Computed values

ZrNbSnS6 (Cm) by rev-vdW-DF2 -> formation energy from the elements -1.08 eV atom⁻¹
LaPtGeN (P4/nmm) by r²SCAN -> formation energy from the elements -1.09 eV atom⁻¹
PdCuPTe$_{2}$ (Cmc2$_{1}$) by HSE06 (remark: doubtful: it includes the strain energy of another functional's geometry) -> formation energy from the elements -0.21 eV atom⁻¹
ScIrRuB2 (I-4m2) by r²SCAN -> formation energy from the elements -0.65 eV atom⁻¹
Ga$_{5}$Al$_{3}$As$_{8}$ (R3m) by PET-OMAD-S (machine-learned potential) -> formation energy from the elements -0.35 eV atom⁻¹
InAlPBi (P3m1) by PBEsol+D3(BJ) -> formation energy from the elements 0.06 eV atom⁻¹
Np$_{2}$Pt$_{2}$Sn (P4/mbm) by PBEsol -> formation energy from the elements -0.33 eV atom⁻¹
Na$_{3}$SbTe$_{4}$ (Cmmm) by PET-MAD-S 1.6 (machine-learned potential) (remark: doubtful: it relaxed to a cell whose proportions differ from the given one's by over 8%) -> formation energy from the elements -0.61 eV atom⁻¹
CuNb (Pm-3m) by WC -> formation energy from the elements 0.19 eV atom⁻¹
AgIn3As2S2 (P-4m2) by LDA -> formation energy from the elements -0.33 eV atom⁻¹
Ag$_{2}$SrCaMg$_{2}$Si$_{2}$N$_{6}$ (C2) by MACE-MPA-0+D3(BJ) (machine-learned potential) -> formation energy from the elements -0.84 eV atom⁻¹
CaMg$_{2}$S$_{3}$ (C2/c) by optB88-vdW (remark: doubtful: it includes the strain energy of another functional's geometry) -> formation energy from the elements -1.90 eV atom⁻¹
Mo7Ni (P2/m) by PBEsol -> formation energy from the elements 0.07 eV atom⁻¹
C2H4As4 (Cc) by rVV10 -> formation energy from the elements 0.09 eV atom⁻¹
V$_{2}$Ni$_{3}$Pd$_{3}$ (Fmmm) by MACE-MPA-0 (machine-learned potential) -> formation energy from the elements -0.14 eV atom⁻¹
RaHg2P2 (P-3m1) by r²SCAN -> formation energy from the elements -0.40 eV atom⁻¹
CdGa2O4 (P-42m) by HSE06 -> formation energy from the elements -1.66 eV atom⁻¹ [measured: CdGa2O4 (Fd-3m): formation enthalpy = -1356 kJ/mol (298 K, Kubaschewski's thermochemical tables)]
MgCoAu2B (P4/mmm) by r²SCAN -> formation energy from the elements 0.02 eV atom⁻¹
Y3Cu4Ge4 (Immm) by r²SCAN -> formation energy from the elements -0.70 eV atom⁻¹
CaSeF (C2/m) by r²SCAN -> formation energy from the elements -2.67 eV atom⁻¹
CaMgMn$_{4}$O$_{10}$ (Amm2) by HSE06 (remark: not the ground state) -> formation energy from the elements -1.72 eV atom⁻¹
RbBeAs (P6$_{3}$/mmc) by HSE06 -> formation energy from the elements -0.43 eV atom⁻¹
PbSi$_{6}$C$_{3}$ (R3m) by HSE06 (remark: doubtful: it includes the strain energy of another functional's geometry) -> formation energy from the elements 0.25 eV atom⁻¹
Ge3Si3C4 (Imm2) by PBEsol -> formation energy from the elements 0.32 eV atom⁻¹
NiTa$_{2}$O$_{6}$ (Cmmm) by rMS-RPBEl (remark: not the ground state; doubtful: it includes the strain energy of another functional's geometry) -> formation energy from the elements -2.17 eV atom⁻¹
AgNa2Cl3 (P-3m1) by HSE06 -> formation energy from the elements -1.47 eV atom⁻¹
Cu$_{2}$HgGeSe$_{3}$Te (Cm) by r²SCAN -> formation energy from the elements -0.25 eV atom⁻¹
Pt$_{7}$Ir (Fm$\bar{3}$m) by HSE06 (remark: doubtful: it includes the strain energy of another functional's geometry) -> formation energy from the elements 0.04 eV atom⁻¹
Sr$_{2}$NCl (Fd$\bar{3}$m) by HSE06 -> formation energy from the elements -1.44 eV atom⁻¹
Ca$_{2}$Cu$_{3}$AlPb$_{4}$ (P$\bar{4}$m2) by LDA (remark: doubtful: it includes the strain energy of another functional's geometry) -> formation energy from the elements -0.12 eV atom⁻¹
PdAgCuSe$_{4}$ (Imma) by BEEF-vdW -> formation energy from the elements -0.08 eV atom⁻¹
AlMoIrRh (Pmmm) by PET-OMat-S (machine-learned potential) -> formation energy from the elements -0.28 eV atom⁻¹